Within DD-RSH-CAM with spin-orbit coupling, Al2GaN3 (Cm, no. 8) is found to have a calculated energy gap of 5.4 eV. In experiments on Al2GaN3 (alloy, P63mc), the band gap is 4.87 eV (film, optical transmittance and reflectance).
Within r²SCAN, AgPt2Mg4 (I4/mmm, no. 139) is found to have an E_form of -0.6 eV per atom.
MoNa3O4 (Pmn21, no. 31) was studied in derived from the RPA on the spins' coupling (on r2SCAN+U's orbitals) (remark: too small to rank the orders), where its RPA stabilisation of the most favourable antiparallel state with respect to the ferromagnet equals 0.6 meV per magnetic atom.
an AlNbHf2(110) slab (Cmcm, no. 63) was studied in r²SCAN, where its electron work function equals 3.9 eV.
Within r²SCAN, Ga3Mn5 (P4/mmm, no. 123) is found to have a net spin moment of 0.0 μB/atom.
Within r²SCAN, Mo3Ti3B4 (Amm2, no. 38) is found to have a bulk elastic modulus of 253 GPa.
Within r²SCAN, KSi2O3N (P6322, no. 182) is found to have a cell volume per atom of 14 Å3/atom.
VInO2 (C2/m, no. 12) was studied in r2SCAN+U, where its cell volume per atom equals 13 Å3/atom.
orthorhombic SnCu4S4 was studied in r²SCAN, where its cell volume per atom equals 18 Å3/atom. Experimentally, SnCu4S4 (P21/c) has a volume of 18.66 Å³/atom (170 K, diffraction).
Within HSE06, LiCr2P3O12 (Cc, no. 9) is found to have a cell volume per atom of 12 Å3/atom.
Mo2O3 (R-3c, no. 167) was studied in r2SCAN+U, where its shear modulus of elasticity equals 59 GPa and its E equals 161 GPa.
a SiClF3(001) slab (P21, no. 4) was studied in r2SCAN+rVV10, where its surface energy γ equals 0.1 J/m².
Bi2PdCs2 (Cmcm, no. 63) was studied in r²SCAN, where its mass density equals 6.29 g/cc, its energy relative to competing phases equals -47 meV atom⁻¹ and its cohesive energy equals 2.51 eV per atom.
SnCsSbTe3 (P21/m, no. 11) was studied in r2SCAN+rVV10, where its bulk elastic modulus equals 20 GPa.
Li2CeN2 (P-3m1) was studied in r2SCANh, where its calculated minimum direct band gap equals 2.53 eV, its mass density equals 5.07 g/cc and its energy relative to competing phases equals -151 meV atom⁻¹.
Na6BaI8 (Fm-3m) was studied in r2SCAN+rVV10, where its mass density equals 3.96 g/cc, its energy relative to competing phases equals 37 meV atom⁻¹ and its cohesive energy equals 2.94 eV per atom.
Within r²SCAN, Cr2Nb2C3 (P4/mmm, no. 123) is found to have an E_form of -0.2 eV per atom.
a Pd7Mn(331) slab (Fm-3m, no. 225) was studied in r²SCAN, where its surface energy γ equals 1.8 J/m².
Within HSE06, Rb2Te2 (P-62m, no. 189) is found to have a calculated minimum direct band gap of 1.75 eV.
a Ga3NiHf2(11-2) slab (Cm, no. 8) (no spin) was studied in r²SCAN, where its surface energy γ equals 1.6 J/m².
Within r2SCAN+rVV10, a Ni2TaTe3(10-1) slab (P21/m, no. 11) (no spin) is found to have an electron work function of 4.7 eV.
LiBi (P4/mmm) was studied in r2SCAN+rVV10, where its net spin moment equals 0.0 μB/atom.
Within r²SCAN, CoNiSi (Pnma) is found to have a shear modulus of elasticity of 95 GPa and an E of 247 GPa.
Within the RPA on formation and cohesion (on r2SCAN's orbitals), SrSHI (P63mc, no. 186) is found to have a RPA atomization energy per atom of 3.38 eV per atom and a formation energy from exact exchange plus RPA correlation (EXX+RPA) of -1.44 eV per atom.
a GaHg2AgS4(001) slab (I-42m, no. 121) was studied in r²SCAN, where its IP equals 5.7 eV.
Li4InF7 (P-1) was studied in r²SCAN, where its E_form equals -3.0 eV per atom.
a MnNi3Mg3O8(12-32) slab (R-3m, no. 166) was studied in r2SCAN+U, where its surface energy γ equals 1.8 J/m².
GaSiO3 (P1) was studied in r²SCAN, where its calculated energy gap equals 4.0 eV.
Within HSE06, Sc5CuS8 (F-43m, no. 216) is found to have a calculated energy gap of 2.1 eV.
Within r²SCAN, Co11Mn4Ge5 (R-3m, no. 166) is found to have a cell volume per atom of 12 Å3/atom.
Ni5Li4O10 (P-1, no. 2) (double counting: following, bands: r2scan, kelvin: 600) was studied in r2SCAN+DMFT at 600 K, paramagnetic, where its maximum persistent local moment μ_loc (one Cartesian component, paramagnetic DMFT) equals 1.81 Bohr magnetons.
Within r²SCAN, AlMn5 (P4/mmm, no. 123) is found to have a cell volume per atom of 14 Å3/atom.